{"compound": "Rh1 Ti3", "space_group": "Cmcm", "method": "DFT (LDA)", "volume [Å³ per atom]": 15}
{"compound": "L10 PtCd", "method": "DFT (PBEsol)", "volume [Å³ per atom]": 17}
{"compound": "Si5 Sn1", "space_group": "I4̄m2", "method": "PET-OMAD-S (machine-learned potential)", "volume [Å³ per atom]": 22}
{"compound": "Al1 In3 P2 Sb2", "space_group": "Pmm2", "method": "DFT (r2SCAN)", "volume [Å³ per atom]": 29}
{"compound": "A15 V₃Sn", "space_group": "Pm3̄n", "system": "-0.5% uniaxial strain parallel to [110]", "method": "r2SCAN+rVV10", "volume [Å³ per atom]": 15, "lab value": "unstrained V3Sn (Pm-3n): volume = 15.23 Å³/atom (diffraction)"}
{"compound": "Ba2 Si1 Zn1", "space_group": "R3m", "method": "DFT (r2SCAN)", "volume [Å³ per atom]": 37}
{"compound": "C4 Nb3 Zr1", "space_group": "I4/mmm", "method": "SevenNet-l3i5 (machine-learned potential)", "volume [Å³ per atom]": 12}
{"compound": "LaZr3", "space_group": "P4/mmm", "method": "DFT (r2SCAN)", "volume [Å³ per atom]": 26}
{"compound": "TlSe-type In₀.₅Ga₀.₅Te", "system": "under biaxial strain of +2% in the (110) plane", "method": "PET-MAD-S 1.6 (machine-learned potential)", "volume [Å³ per atom]": 32}
{"compound": "Pd1 Pt1 Ti6", "space_group": "Pm3̄", "method": "DFT (LDA)", "volume [Å³ per atom]": 15}
{"compound": "Hg4SSe2Te", "space_group": "Pmm2", "method": "hybrid DFT (HSE06)", "volume [Å³ per atom]": 30}
{"compound": "berndtite (SnS₂)", "space_group": "P3̄m1", "method": "PET-OMAD-S+D3(BJ) (machine-learned potential)", "remark": "doubtful: it relaxed to a cell whose proportions differ from the given one's by over 8%", "volume [Å³ per atom]": 21}
{"compound": "infinite-layer CaCuO₂", "system": "+0.75% uniaxial strain parallel to [110]", "method": "PET-MAD-S 1.6 (machine-learned potential)", "volume [Å³ per atom]": 12}
{"compound": "Ag2 Ca1 Se4 Si1", "space_group": "I222", "method": "HISS", "volume [Å³ per atom]": 25}
{"compound": "F1 N1 S1", "space_group": "P4̄2₁c", "method": "vdW-DF3-opt1", "volume [Å³ per atom]": 14}
{"compound": "ZrIrCoAl", "space_group": "F-43m", "system": "-1.2% biaxial strain in the (001) plane", "method": "MACE-MPA-0 (machine-learned potential)", "volume [Å³ per atom]": 15}
{"compound": "Ti2CuGe", "space_group": "P4/mmm", "method": "optB88-vdW", "volume [Å³ per atom]": 15}
{"compound": "In2 O7 Ti2", "space_group": "C2/m", "system": "under biaxial strain of -3% in the (001) plane", "method": "hybrid DFT (HSE06)", "volume [Å³ per atom]": 13}
{"compound": "D022 NbAl₃", "system": "under biaxial strain of -2.4% in the (110) plane", "method": "DFT (PBEsol)", "volume [Å³ per atom]": 15}
{"compound": "Pt5 Ta1", "space_group": "C2/m", "method": "vdW-DF3-opt1", "volume [Å³ per atom]": 15}
{"compound": "3R-MoSe₂", "system": "-2.4% uniaxial strain parallel to [0001]", "method": "r2SCAN+D3(BJ)", "volume [Å³ per atom]": 20}
{"compound": "Ga1 Li2 Sc1 Te4", "space_group": "I4̄", "method": "DFT (r2SCAN)", "volume [Å³ per atom]": 32}
{"compound": "La1 Mg2 Pd2", "space_group": "Fmmm", "method": "optB88-vdW", "volume [Å³ per atom]": 22}
{"compound": "Au2 Co1 Cu1 Sn2", "space_group": "Immm", "system": "-1.5% uniaxial strain parallel to [100]", "method": "PET-OMat-S (machine-learned potential)", "remark": "not the ground state", "volume [Å³ per atom]": 18}